First-principles data

Ca3SiO (Imma, #74), -2% equibiaxial strain in (001) by r2SCAN+D3(BJ) => volume 19.8 Å³ per atom; vs experimental value: unstrained Ca3SiO (Pnma): volume = 20.98 Å³/atom (diffraction)
CsBr2 (C2/m) by PBE0 => calculated band gap 3.94 eV